DFT results

Tl2TiTeO6 (space group R3) / r²SCAN+rVV10 / D_calc: 6.80 g cm⁻³ / ΔE vs. competing phases: -18 meV atom⁻¹ / cohesive energy of the solid: 4.67 eV atom⁻¹
HF in the presence of O=C(O)C(Cl)(Cl)Cl at 500 Pa and 190 °C / B3LYP-D3(BJ) (remark: the pressure is the additive's, beside 1,000 Pa of HF) / saddle-point energy with the helper on the nitride surface: -0.45 eV / co-reactant-assisted TS energy on oxide: 0.22 eV
BaAu2SnS4 (space group I222) / HSE06 hybrid DFT / calculated Eg (direct): 1.85 eV
magnesium metasilicate (space group Pbcn) / r2SCAN meta-GGA / mean atomic volume: 11 Å3/atom; vs lab value: volume 10.76 Å³/atom (298 K, diffraction)
SrSnN2 (space group I-42d) / the Wannier-Mott model (on r²SCAN's masses and permittivity) / Eb (Wannier-Mott): 0.074 eV / exciton radius in the hydrogenic Wannier-Mott model: 16.6 Å
CaYPd6 (space group Pmma) / r2SCAN meta-GGA / D_calc: 9.29 g cm⁻³ / ΔE vs. competing phases: 26 meV atom⁻¹ / cohesive energy of the solid: 4.55 eV atom⁻¹ / density of states at the Fermi energy: 0.63 per eV per atom
hafnium silicate (space group I4_1/amd) / HSE06 hybrid DFT / calculated Eg (direct): 7.68 eV
Sr2Pt2Al (space group Immm) / DFT (PBE) / heat of formation: -0.9 eV atom⁻¹
dinickel boride (space group I4/mcm) / DFT (PBE) / net spin moment: 0.0 μB/atom
HF + CF₃COOH (T = 175 °C, p = 3000 Pa) / PBE-D3 (remark: the pressure is the additive's, beside 1,000 Pa of HF) / saddle-point energy with the helper on the nitride surface: -0.64 eV / fraction of the nitride etch rate due to the additive: 0.98 / co-reactant-assisted TS energy on oxide: 0.03 eV / log10 of the nitride selectivity: 6.03
Ca2Pd8As (space group P4/mmm), compare: mixture / PBE against the same mixture / PBE decomposition energy Ed (compound minus competing-phase mixture): 35 meV atom⁻¹
Si: silicon with 1 Al added and 3 Si removed, in charge state +1, structure 13e17f / PBEsol / energy relative to the initial configuration: 0.00 eV
HfPd3 (space group Pm-3m) / DFT (PBE) / net spin moment: 0.0 μB/atom
HgSeSO7 (space group P21/c), (010) surface / HSE06, with the vacuum from r²SCAN+rVV10 / IP (HSE06): 9.67 eV / electron affinity χ of the lowest-energy surface calculated with HSE06: 5.79 eV
Co2S (space group Fm-3m) / DFT (PBE) / mean atomic volume: 11 Å3/atom
Pb6HBr13 (space group C2/m) / r²SCAN+rVV10 / net spin moment: 0.0 μB/atom
stishovite (SiO2) (space group P42/mnm), (310) surface / r²SCAN+rVV10 / surface energy per unit area: 2.0 J m⁻²; vs lab value: SiO2 (amorphous): mean surface energy 0.259 J/m² (296 K, heat of solution)
Sr2Pd6Tl (001) surface (space group C2/m) / r2SCAN meta-GGA / surface energy per unit area: 0.9 J m⁻²
rock salt strontium selenide / r2SCAN meta-GGA / net spin moment: 0.0 μB/atom
K2SiF6 (space group P-3m1) / r2SCAN meta-GGA / mean atomic volume: 13 Å3/atom; vs lab value: K2SiF6 (Fm-3m): volume 14.99 Å³/atom (diffraction)
CdI2-type iron(II) bromide / r²SCAN+rVV10 / net spin moment: 0.0 μB/atom; vs lab value: saturation moment per atom 1.416 μB (in a saturating field, 4.2 K, magnetization above the metamagnetic transition at 3.15 T)
RhVO4 (space group Cmcm), Si on V's site / r2SCAN meta-GGA / room-temperature spectral width of the acceptor emission: 0.30 eV / Huang-Rhys factor of the defect: 1.8
tetragonal bismuth oxyiodide / HSE06+D3 / mean atomic volume: 23 Å3/atom; vs lab value: volume 24.16 Å³/atom (diffraction)
Ag(100) homoepitaxy under −2% strain at 210 K and a deposition rate of 0.1 ML/s / DFT (PBE) / step-down barrier E_down: 0.512 eV